Simulation summary

CaTiO2Se (Pmm2) / SevenNet-0 (machine-learned potential) (remark: doubtful: it relaxed to a cell whose proportions differ from the given one's by over 8%; without LO-TO splitting) / highest-frequency Γ mode without LO–TO splitting 798 1/cm
HfTiN2 (P4/mmm), +1.6% uniaxial strain along [110], other dimensions held / PET-OMat-S (machine-learned potential) (remark: without LO-TO splitting) / highest-frequency Γ mode without LO–TO splitting 537 1/cm
NaAgNb₂O₆ (R3) / MACE-MPA-0 (machine-learned potential) (remark: without LO-TO splitting) / highest-frequency Γ mode without LO–TO splitting 856 1/cm
Ge₂ZrTiO₆ (Fm-3m) / DFT-PBEsol (remark: without LO-TO splitting) / highest-frequency Γ mode without LO–TO splitting 888 1/cm
SnSi₃ (R3m), ε_[11-20] = +1.5%, uniaxial / DFT-PBEsol (remark: without LO-TO splitting) / highest-frequency Γ mode without LO–TO splitting 463 1/cm
InGa₂As₃ (Imm2), ε_biax = +1% in the (010) plane / MACE-MPA-0 (machine-learned potential) (remark: without LO-TO splitting) / highest-frequency Γ mode without LO–TO splitting 240 1/cm
Sc₂InGaO₆ (P-3m1), ε_[0001] = +1.5%, uniaxial / DFT-PBE (remark: without LO-TO splitting) / highest-frequency Γ mode without LO–TO splitting 632 1/cm
zinc-blende GaAs (F-43m), ε_[111] = +2%, uniaxial / DFT-PBE (remark: without LO-TO splitting) / highest-frequency Γ mode without LO–TO splitting 254 1/cm; vs expt.: unstrained GaAs (F-43m): highest zone-centre phonon = 269 cm⁻¹ (far-infrared ellipsometry)
fluorite-type PtAl₂ (Fm-3m) / RPBE (remark: without LO-TO splitting) / highest-frequency Γ mode without LO–TO splitting 281 1/cm
CoAgSb₄ (P2₁/c) / SevenNet-l3i5 (machine-learned potential) (remark: without LO-TO splitting) / highest-frequency Γ mode without LO–TO splitting 234 1/cm
chalcopyrite ZnGeAs₂, ε_[001] = +1.5%, uniaxial / DFT-r2SCAN (remark: without LO-TO splitting) / highest-frequency Γ mode without LO–TO splitting 273 1/cm; vs expt.: unstrained ZnGeAs2 (I-42d): highest zone-centre phonon = 276 cm⁻¹ (room-temperature micro-Raman)
CsNaF₂ (P4/mmm) / PBE+D3 (remark: without LO-TO splitting) / highest-frequency Γ mode without LO–TO splitting 257 1/cm
Co₂GaAl (P4/mmm), ε_[110] = +1%, uniaxial / PET-OMat-S (machine-learned potential) (remark: without LO-TO splitting) / highest-frequency Γ mode without LO–TO splitting 348 1/cm
GeSiC₂ (P-6m2) / DFT (LDA) (remark: without LO-TO splitting) / highest-frequency Γ mode without LO–TO splitting 958 1/cm
PbMgSeTe (R3m), using the PbCdSeTe cell parameters / DFT-PBEsol (remark: without LO-TO splitting) / highest-frequency Γ mode without LO–TO splitting 192 1/cm
Mg₂ZnO₃ (P-3m1), ε_[0001] = -2%, uniaxial / DFT-PBEsol (remark: without LO-TO splitting) / highest-frequency Γ mode without LO–TO splitting 621 1/cm
hcp Cu (P6₃/mmc) / EAM (force field) (remark: without LO-TO splitting) / highest-frequency Γ mode without LO–TO splitting 263 1/cm
LuTaO₄ (P-4m2), P = 12 GPa / PET-OMat-S (machine-learned potential) (remark: without LO-TO splitting) / highest-frequency Γ mode without LO–TO splitting 712 1/cm
3C-SiC (F-43m), ε_[001] = +1%, uniaxial / DFT-r2SCAN (remark: without LO-TO splitting) / highest-frequency Γ mode without LO–TO splitting 795 1/cm; vs expt.: unstrained SiC (3C (zinc blende), F-43m): highest zone-centre phonon = 797.5 cm⁻¹ (292 K, FTIR reflectance)
HfZrTi₂S₈ (Cmm2) / DFT-PBE (remark: without LO-TO splitting) / highest-frequency Γ mode without LO–TO splitting 394 1/cm
BiTeI, freestanding sheet, +1.5% in-plane biaxial strain / PET-OMAD-S (machine-learned potential) (remark: without LO-TO splitting) / highest-frequency Γ mode without LO–TO splitting 144 1/cm
Sn₂Pt₂S₇Se (P3m1) / PET-OMAD-S+D3(BJ) (machine-learned potential) (remark: doubtful: it relaxed to a cell whose proportions differ from the given one's by over 8%; without LO-TO splitting) / highest-frequency Γ mode without LO–TO splitting 336 1/cm
ZrSe₂, freestanding sheet / DFT (LDA) (remark: without LO-TO splitting) / highest-frequency Γ mode without LO–TO splitting 264 1/cm
CdHgTe₂ (P3m1), P = 4 GPa / Stillinger-Weber (force field) (remark: without LO-TO splitting) / highest-frequency Γ mode without LO–TO splitting 213 1/cm
Ga5InP2As4 (R3) / MACE-MPA-0 (machine-learned potential) (remark: without LO-TO splitting) / highest-frequency Γ mode without LO–TO splitting 318 1/cm
Zn6SeS2Te3 (P31m) / PET-OMat-S (machine-learned potential) (remark: without LO-TO splitting) / highest-frequency Γ mode without LO–TO splitting 279 1/cm
1T-SnS₂, ε_[1-100] = +1%, uniaxial / PBE+D3(BJ) (remark: without LO-TO splitting) / highest-frequency Γ mode without LO–TO splitting 332 1/cm; vs expt.: unstrained SnS2 (P-3m1): highest zone-centre phonon = 339 cm⁻¹ (single crystal, room-temperature far-infrared reflectivity)
IrCoCu₄Al₆ (P2/m) / SevenNet-l3i5 (machine-learned potential) (remark: without LO-TO splitting) / highest-frequency Γ mode without LO–TO splitting 456 1/cm
cubic diamond (C), ε_biax = +1.5% in the (001) plane / DFT (LDA) (remark: without LO-TO splitting) / highest-frequency Γ mode without LO–TO splitting 1307 1/cm; vs expt.: unstrained C (diamond, Fd-3m): highest zone-centre phonon = 1332 cm⁻¹ (single crystal, T2g, Raman)
GaRu₃C (Pm-3m), using the ZrRu₃C cell parameters / DFT-PBE (remark: without LO-TO splitting) / highest-frequency Γ mode without LO–TO splitting 457 1/cm
Ga3AlAs2Bi2 (Cm) / DFT-PBEsol (remark: without LO-TO splitting) / highest-frequency Γ mode without LO–TO splitting 341 1/cm
Cr3Si-type V₃As, ε_biax = +0.5% in the (110) plane / DFT-r2SCAN (remark: without LO-TO splitting) / highest-frequency Γ mode without LO–TO splitting 319 1/cm